Calculated properties

Crystal  Space group  System  Method  Remark  Result  experiment
orthorhombic FeAlSe3  Cmc2_1, orthorhombic  -  SevenNet-l3i5 (machine-learned potential)  doubtful: it relaxed to a cell whose proportions differ from the given one's by over 8%; without LO-TO splitting  highest zone-center phonon frequency 367 cm⁻¹  -
cubic HfCu4Zn  F-43m, cubic  -  vdW-DF-C09  -  volume 13.1 Å³ per atom  -
monoclinic Pt4CoRhCu8  P2/m, monoclinic  -  DFT-LDA  -  calculated band gap 0.00 eV  -
tetragonal LaSc4Ga5  P4/mmm, tetragonal  -  hybrid DFT (HSE06)  -  density of states within about 0.2 eV of the Fermi level 0.310 states/eV per atom  -
tetragonal O  P4_2/mnm, tetragonal  under an applied pressure of 4.5 GPa  HSE06+D3  doubtful: two programs disagree under rVV10  volume 13.3 Å³ per atom  -
orthorhombic GeBi2S2Te2  Pmm2, orthorhombic  -  B3LYP  -  volume 34.0 Å³ per atom  -
trigonal HfSn2S2Se4  P3m1, trigonal  -  DFT-LDA  -  calculated band gap 0.44 eV  -
hexagonal ordered Zr0.5Ti0.5MoS4  P-6m2, hexagonal  -  r²SCAN+D3(BJ)  -  density of states within about 0.4 eV of the Fermi level 0.278 states/eV per atom  -
orthorhombic Rh4AgCu  Amm2, orthorhombic  -  PET-OMat-S (machine-learned potential)  -  formation energy 0.20 eV per atom  -
orthorhombic Ba2AuN  Cmcm, orthorhombic  biaxially strained by +2% in the (001) plane, cell otherwise fixed  vdW-DF-cx  -  calculated band gap 0.00 eV  -
CdHg3S4  P-43m  +3% biaxial strain in the (110) plane  hybrid DFT (HSE06)  -  calculated smallest direct gap 0.608 eV  -
YGG (Y3Ga5O12)  -  -  DFT (r2SCAN)  -  Poisson's ratio (Hill average) 0.281; longitudinal speed of sound in a polycrystal 7.146 km/s; transverse speed of sound in a polycrystal 3.943 km/s; elastic Debye temperature 578.2 K  Poisson's ratio 0.28 (garnet, single crystal, average from measured elastic constants, Brillouin scattering), Debye temperature 585 K (garnet, from elastic constants)
orthorhombic GaVO4  Cmcm, orthorhombic  -  DFT (PBEsol)  -  formation energy -2.20 eV per atom  -
tetragonal TiB  I4_1/amd, tetragonal  -  DFT (PBEsol)  -  volume 10.4 Å³ per atom  TiB (Pnma): volume 10.67 Å³/atom (diffraction)
CrRh2Pb  I4/mmm  +2% biaxial strain in the (001) plane  DFT (PBEsol)  -  density of states within about 0.4 eV of the Fermi level 0.660 states/eV per atom; largest spin moment on one atom 2.891 μB; energy relative to the unstrained cell 7.845 meV/atom; mean in-plane stress, positive in tension 3.668 GPa  -
tetragonal Sr2PtCoSi2  P-4m2, tetragonal  -  optB88-vdW  doubtful: it relaxed to a cell whose proportions differ from the given one's by over 8%; without LO-TO splitting  highest zone-center phonon frequency 353 cm⁻¹  -
orthorhombic InB3N4  Amm2, orthorhombic  biaxially strained by +1.5% in the (010) plane, cell otherwise fixed  hybrid DFT (HSE06)  doubtful: two programs disagree under PBEsol  mean electron effective mass 0.83 electron masses  -
BaAgAlF6  P312  at 6 GPa  DFT (r2SCAN)  doubtful: two programs disagree under PBEsol  lattice constant c 4.705 Å  -
trigonal Mg3Pd4Sn2  P-3m1, trigonal  -  PET-MAD-S 1.6 (machine-learned potential)  -  bulk modulus 96 GPa  -
monoclinic Ca3Ga4Si2  C2/m, monoclinic  uniaxial strain ∥ [100]: -2%  DFT-LDA  -  density of states within about 0.2 eV of the Fermi level 0.302 states/eV per atom  -
monoclinic MgPb3S4  C2/m, monoclinic  (001) in-plane biaxial strain of +1%  DFT-LDA  -  mean electron effective mass 0.25 electron masses  -
tetragonal Nb3MoRu2  P4/mmm, tetragonal  -  MACE-MPA-0 (machine-learned potential)  without LO-TO splitting  highest zone-center phonon frequency 223 cm⁻¹  -
cubic CaSiS3  Pm-3m, cubic  -  GAM  -  density of states within about 0.2 eV of the Fermi level 0.395 states/eV per atom; shear modulus (Hill average) 37.86 GPa; Young's modulus (Hill average) 96.38 GPa; elastic constant C11 114.1 GPa; elastic constant C12 49.07 GPa; elastic constant C44 41.89 GPa  -
tetragonal BaZrN2  I-42d, tetragonal  -  DFT (r2SCAN)  -  volume 19.4 Å³ per atom  -
monoclinic CCl3F3Pb  C2/m, monoclinic  -  PET-MAD-S 1.6+D3(BJ) (machine-learned potential)  -  volume 23.9 Å³ per atom  -
monoclinic CrTiN2  Cm, monoclinic  -  DFT (PBEsol)  -  density 5.997 g/cm³; mean distance to the nearest neighbour 2.031 Å; lattice constant a 4.907 Å; lattice constant b 2.893 Å; lattice constant c 5.242 Å; β of the conventional cell 107.9 °  -
tetragonal La2Cu3ZnSn4  P-4m2, tetragonal  (001) in-plane biaxial strain of +0.75%  DFT (r2SCAN)  -  density of states within about 0.2 eV of the Fermi level 0.278 states/eV per atom; energy relative to the unstrained cell 0.849 meV/atom; mean in-plane stress, positive in tension 0.874 GPa  -
tetragonal La2RhIn4Ge2  I4/mmm, tetragonal  -  rev-vdW-DF2  -  density of states within about 0.2 eV of the Fermi level 0.461 states/eV per atom  -
rhombohedral KAg3S2  R-3m, rhombohedral  -  DFT (PBEsol)  -  volume 22.5 Å³ per atom  -
hexagonal NbMoC2  P-6, hexagonal  -  OFR2  doubtful: it includes the strain energy of another functional's geometry  formation energy -0.27 eV per atom  -
tetragonal Cr2Co5Ni  I4/mmm, tetragonal  -  r²SCAN+rVV10  -  density of states within about 0.2 eV of the Fermi level 1.236 states/eV per atom; spin polarisation near the Fermi level 16.14 %; largest spin moment on one atom 1.890 μB  -
monoclinic ZrTi2Ta6  C2/m, monoclinic  -  AM05  -  density of states within about 0.2 eV of the Fermi level 1.655 states/eV per atom  -